Computed values

DFT-PBEsol predicts that a neutral Si vacancy in Zr3Cu4Si2 in P31m (27-atom cell, from the pure elements) has a ΔE_f of 3.58 eV.
MACE-MPA-0 (machine-learned potential) gives a neutral Pt vacancy (VPt) in 1T-platinum ditelluride (Te-rich environment, 27 atoms per supercell) (remark: doubtful: it includes the strain energy of another functional's geometry) a ΔE_f of 0.22 eV.
rVV10 predicts that 3R-molybdenum(IV) selenide in R3m has a theoretical largest spacing between adjacent energy levels near the Fermi level of 0.801 eV and a theoretical energy gap between occupied and unoccupied states of 0.801 eV. Experiment gives MoSe2 (3-layer polytype, R3m) an optical gap of 1.51 eV (nanostructure, 2 layers, photoluminescence).
rev-vdW-DF2 predicts that a 2D slab of Sb2 Sn1 Te4 in R-3m (2-layer) has a mean nearest-neighbour (NN) spacing of 3.078 angstrom, a thickness between the outermost atoms of 25.02 angstrom and a mean interlayer d-spacing of 13.89 angstrom.
r2SCAN+D3(BJ) predicts that a Bi-on-Mo substitution (BiMo) in Mo1 Re3 S4 Te4 in R3m (1/4 substitution) (remark: doubtful: it includes the strain energy of another functional's geometry) has a substitution energy of 3.56 eV.
MS2 gives a (100) film of ZrTiSi2 (about 8 Å thick (on the ordered crystal's own axes)) a theoretical E_g of 0.00 eV.
PET-OMAD-S (machine-learned potential) gives a (0 0 1)-oriented Nb1 Pd1 Si1 surface in Pnma (d_slab = 3.7 Å) a surface energy γ of 2.25 J/m^2.
PET-OMat-S (machine-learned potential) predicts that a neutral Sn antisite on the Mg site (SnMg) (site 1 of 3) in ordered MgSn0.25Si0.75N2 in C2 (32-atom supercell, referenced to the pure elements) has a ΔE_f of 3.94 eV.
DFT-PBE gives Br1 P1 Ti2 in P-6m2 a formation energy of -0.86 eV/atom.
SevenNet-0 (machine-learned potential) predicts that a (11-20)-oriented ordered Ta0.5Nb0.5N surface in P-6m2 (d_slab = 4.4 Å) has a surface energy γ of 2.11 J/m^2.
DFT-PBE predicts that Co1 Ta2 in I4/mcm has a mean atomic volume of 15.6 Å³ per atom. Measurements on Co1 Ta2 (I4/mcm) find a volume of 15.49 Å³/atom (diffraction).
DFT (LDA) gives a N-on-S substitution (NS) (next to 3 Zr) in ordered Hf0.5Zr0.5SSe in P3m1 (1/8 substitution) (remark: doubtful) a total magnetization of the cell of 0.000 μB and a maximum spin magnetic moment on a single atom of 0.000 μB.
DFT-PBEsol gives a (1 0 0)-oriented N2 Ta1 V1 surface in Imm2 (d_slab = 4.3 Å) a vacuum work function of 4.03 eV.
DFT-PBE predicts that a (10-10)-oriented Ag1 Mg1 surface in R-3m (d_slab = 3.5 Å) (remark: doubtful: it includes the strain energy of another functional's geometry) has a surface energy γ of 0.74 J/m^2.
SCAN predicts that N6 Nb5 Ta1 in R32 (remark: doubtful: it includes the strain energy of another functional's geometry) has a formation energy of -1.35 eV/atom.
DFT-PBEsol gives a 2D slab of α-germanium monoselenide (2-layer) an electron affinity χ of 3.62 eV. Experiment gives GeSe (Pnma) an electron affinity of 4.27 eV (ionisation energy less the band gap).